First-principles data

With HLE17, we obtain for double perovskite Sr2AlTaO6 in Fm-3m (remark: doubtful) a hole effective mass (harmonic mean over directions) of 1.322 m₀.
With HSE06, we obtain for InCu$_{2}$Y$_{2}$ in P4/mbm, tetragonal (+1.6% axial strain in the [110] direction) a density of states within about 0.2 eV of the Fermi energy of 0.651 states/eV per atom, an E$_{strained}$ − E$_{unstrained}$ of 1.159 meV/atom and a σ (uniaxial, tension positive) of 1.062 GPa.
Calculations on Ru$_{4}$W$_{4}$Ta in I4/mmm, tetragonal with PBEsol yield a second-order elastic constant C$_{33}$ of 429.8 GPa, a second-order elastic constant C$_{44}$ of 117.6 GPa, a Poisson's ratio (Hill) of 0.354, a polycrystalline longitudinal elastic wave velocity v$_{l}$ of 5.132 km/s, a speed of sound (shear waves, polycrystal) of 2.442 km/s and a Debye temperature from elastic constants of 330.6 K.
Calculations on HfBi$_{2}$PbO$_{6}$ in R3, rhombohedral with SCAN yield a cell volume per atom of 15.4 Å3/atom.
With HSE06, we obtain for BiS2 in C2/m (at 1 GPa) a unit-cell parameter a of 15.74 Å, a lattice parameter b of 4.012 Å, a lattice constant c of 11.45 Å, a calculated density of 6.309 g/cm^3, an average nearest-neighbor distance of 2.410 Å and a shortest S nearest-neighbour distance of 2.041 Å.
With r²SCAN+rVV10, we obtain for Pt$_{3}$Se$_{4}$Te$_{2}$ in Cm, monoclinic a density of states within about 0.2 eV of the Fermi energy of 0.286 states/eV per atom.
Calculations on CaSn2 in R-3m with AM05 (remark: doubtful: it includes the strain energy of another functional's geometry) yield a formation energy of -0.47 eV atom⁻¹.
With LDA, we obtain for CuCa$_{4}$O$_{5}$ in I4/m, tetragonal a net spin moment of 0.00 Bohr magnetons per atom.
Calculations on PbFeCaSrO$_{6}$ in F-43m, cubic with LDA (VWN) yield a density of states within about 0.2 eV of the Fermi energy of 0.456 states/eV per atom, a degree of spin polarisation around E$_{F}$ of -78.19 % and a largest local magnetic moment (spin contribution) of 2.671 Bohr magnetons.
With LDA, we obtain for MnRu in P4/mmm, tetragonal a density of states within about 0.4 eV of the Fermi energy of 1.240 states/eV per atom and a largest local magnetic moment (spin contribution) of 1.055 Bohr magnetons.
With BEEF-vdW, we obtain for PI$_{5}$ (phosphorus pentaiodide) in P4/nmm, tetragonal (external pressure of 8 GPa) (remark: doubtful) a density of states within about 0.4 eV of the Fermi energy of 0.565 states/eV per atom.
With r²SCAN+D3(BJ), we obtain for C$_{24}$H$_{16}$ in P2$_{1}$, monoclinic (remark: doubtful: the cell isn't fully relaxed) a hole effective mass (harmonic mean over directions) of 3.220 m₀.
With PBEsol, we obtain for Ga$_{2}$AgCuW$_{4}$ in Pm, monoclinic a cell volume per atom of 15.3 Å3/atom.
With LDA, we obtain for GaNi2Al in Fm-3m a cell volume per atom of 11.5 Å3/atom.
Calculations on Mn3FePt4 in P4/mmm (on the lattice of Mn3FeCo4) with r2SCAN yield a density of states within about 0.2 eV of the Fermi energy of 0.697 states/eV per atom, a degree of spin polarisation around E$_{F}$ of -61.71 % and a largest local magnetic moment (spin contribution) of 3.810 Bohr magnetons.
Calculations on C$_{9}$H$_{5}$N in P-1, triclinic (-1.5% (010) biaxial strain) with Hartree-Fock (remark: doubtful: the k-mesh, or the interpolation on it, may be too coarse) yield a calculated direct band gap of 9.320 eV.
With PET-OMat-S (machine-learned potential), we obtain for SrCa3Au4 in P3m1 a second-order elastic constant C$_{44}$ of 9.93 GPa, a Poisson's ratio (Hill) of 0.410, a polycrystalline longitudinal elastic wave velocity v$_{l}$ of 2.323 km/s, a speed of sound (shear waves, polycrystal) of 0.905 km/s and a Debye temperature from elastic constants of 97.47 K.
Calculations on FeMn$_{4}$ in I4/m, tetragonal with r2SCAN yield a formation energy of 0.40 eV atom⁻¹.
Calculations on NaLi2Rh3Se6 in R-3 (on the lattice of NaLi2Rh3S6) with r2SCAN yield a conduction-band effective mass of 0.48 m₀.
Calculations on Pb$_{2}$Ti$_{6}$O in P-3m1, trigonal with PET-MAD-S 1.6 (machine-learned potential) yield a second-order elastic constant C$_{44}$ of 42.77 GPa, a Poisson's ratio (Hill) of 0.342, a polycrystalline longitudinal elastic wave velocity v$_{l}$ of 4.521 km/s, a speed of sound (shear waves, polycrystal) of 2.216 km/s and a Debye temperature from elastic constants of 290.0 K.
Calculations on ZnCd$_{3}$S$_{3}$Se in Amm2, orthorhombic with LDA yield a conduction-band effective mass of 0.09 m₀.
Calculations on In$_{3}$AgAu$_{3}$Sb$_{2}$ in I-4m2, tetragonal with PBEsol yield a density of states within about 0.2 eV of the Fermi energy of 0.281 states/eV per atom.
With PBEsol, we obtain for SnNiCu$_{2}$ in P4/mmm, tetragonal a min. optical phonon freq. at Γ (imag. as negative) of 123.6 1/cm.
With HSEsol, we obtain for Rb2SnBr2I2 in I4/mmm (on the lattice of Rb2GeBr2I2) a conduction-band effective mass of 0.12 m₀.
Calculations on Sr3Ga2SnGe in Imm2 with r2SCAN yield a density of states within about 0.2 eV of the Fermi energy of 0.260 states/eV per atom.
Calculations on kesterite Cu2ZnSnSe4 in I-4 with vdW-DF2 yield a cell volume per atom of 26.4 Å3/atom. As measured, Cu2ZnSnSe4 (I-42m) has a volume of 22.93 Å³/atom (diffraction).
Calculations on ZnCsP in P-6m2, hexagonal with HSE06 yield a bulk modulus B$_{0}$ of 36 GPa.
Calculations on Cr5Sn in Cmmm with r2SCAN yield a cell volume per atom of 12.7 Å3/atom.
Calculations on Mo$_{4}$Ti$_{5}$ in P-3m1, trigonal (-1.2% (10-10) biaxial strain) with HSE06 yield a calculated E$_{gap}$ of 0.00 eV.
With PBEsol+DMFT, we obtain for NbIr2Fe in Cmcm a largest persistent d-electron local moment in the paramagnet of 0.628 Bohr magnetons, an instantaneous d-shell moment (maximum over sites) of 1.899 Bohr magnetons and a mass enhancement m*/m of 1.483.
Calculations on InK$_{3}$H$_{2}$F$_{4}$ in C2/m, monoclinic with r²SCAN+rVV10 yield a cell volume per atom of 17.2 Å3/atom.
With HSE06, we obtain for YLaGeN$_{2}$O$_{2}$ in P3m1, trigonal a calculated direct band gap of 2.768 eV.